Computed values

We ran LDA on Mg$_{3}$Cd$_{2}$HgSe$_{6}$ in P3m1, trigonal (external pressure of 8 GPa) and found that its hole mass (harmonic mean over directions) is 0.329 m_e.
We ran MACE-MPA-0 (machine-learned potential) on B$_{2}$PAs in R3m, rhombohedral ((10$\bar{1}$0) in-plane biaxial strain of +2.4%, no out-of-plane cell relaxation) and found that its energy relative to the unstrained cell is 17.76 meV/atom and its mean in-plane stress, positive in tension is 8.604 GPa.
When Mg$_{3}$Pb$_{4}$S$_{3}$Se$_{4}$ in R3m, rhombohedral is calculated with r2SCAN, the electron effective mass is 0.33 electron masses.
We ran PBEsol+SOC on Co$_{3}$CuInSb in P3m1, trigonal and found that its density of states within about 0.2 eV of the Fermi level is 0.771 states/eV per atom, its largest spin moment on one atom is 0.435 μB and its largest orbital moment on one atom, in size is 0.035 μB.
We ran TASK on C$_{26}$H$_{12}$F$_{6}$P$_{2}$S$_{4}$ in P$\bar{1}$, triclinic (remark: doubtful) and found that its electron effective mass is 4.40 electron masses.
We ran PET-OMat-S (machine-learned potential) on In$_{2}$B$_{2}$As$_{3}$Bi in Fmm2, orthorhombic (remark: without LO-TO splitting) and found that its highest zone-center phonon is 604 cm⁻¹.
We ran HLE17 on CaPO$_{3}$ in R$\bar{3}$, rhombohedral and found that its electron effective mass is 0.46 electron masses.
When Pt$_{7}$Ni$_{4}$ in P$\bar{1}$, triclinic is calculated with PBEsol, the lattice constant a is 4.601 Å, the lattice constant b is 4.661 Å, the lattice constant c is 7.070 Å, the density is 17.86 g/cm³, the mean distance to the nearest neighbour is 2.626 Å and the shortest distance from Pt to its first shell of neighbours is 2.611 Å.
We ran HSE06 on La3TeO3 in R-3 and found that its calculated band gap is 0.31 eV.
We ran PBEsol on face-centered cubic Au (ε$_{biax}$ = +0.75% in the (111) plane) and found that its calculated band gap is 0.00 eV. In the lab, unstrained Au (Fm-3m) shows a band gap of 0 eV (a metal, no gap).
When ordered Ga$_{0.5}$Al$_{0.5}$P$_{0.5}$Sb$_{0.5}$ in Pmc2$_{1}$, orthorhombic is calculated with r2SCAN, the volume is 24.5 Å³ per atom.
We ran r2SCAN on In$_{4}$AlN$_{4}$Sb in R3m, rhombohedral (ε$_{biax}$ = -2% in the (0001) plane) and found that its calculated band gap is 0.00 eV.